DFT results

compound & space group & case & method & remark & result & measured \\
\hline
CaZn₅ & P6/mmm, #191 & - & DFT-PBEsol & doubtful & density of electronic states g(E) within roughly 0.4 eV on either side of the Fermi level 0.340 states/eV per atom & - \\
SiSn & Pmm2 & (100) surface, 10.7 Å film, hydrogen-capped & DFT-HSE06 & - & calculated E_gap 1.49 eV & - \\
SrAg₂Si₂(100) surface & I4/mmm, #139 & 4.3-Å-thick slab & DFT-PBEsol & doubtful: it includes the strain energy of another functional's geometry & E_surf 1.23 J m-2 & - \\
ilmenite NaSbO3 & R-3 & - & DFT-PBEsol & - & volume 13.2 Å^3/atom & volume 12.92 Å³/atom (diffraction) \\
MoSeTe & Pm & sheet, 1 layer & PBE+D3(BJ) & - & average nearest-neighbor distance 2.590 Å; z_max − z_min of the atomic positions 3.768 Å; unit-cell parameter a 3.384 Å; lattice parameter b 5.839 Å & - \\
Cs₂NaFeF₆(110) surface & Fm-3m, #225 & 12.3-Å-thick slab & LDA+U & - & magnetization M 0.50 Bohr magnetons per atom & - \\
AsSbI₆ & R3, #146 & - & PBEsol+D3(BJ) & - & calculated direct gap Eg,dir 1.847 eV & - \\
TlInF₆ & R-3, #148 & - & MACE-MPA-0 (machine-learned potential) & - & energy of mixing ΔE_mix (reference states: InF₃ and TlF₃, both in space group R-3c) -4.230 meV atom⁻¹ & - \\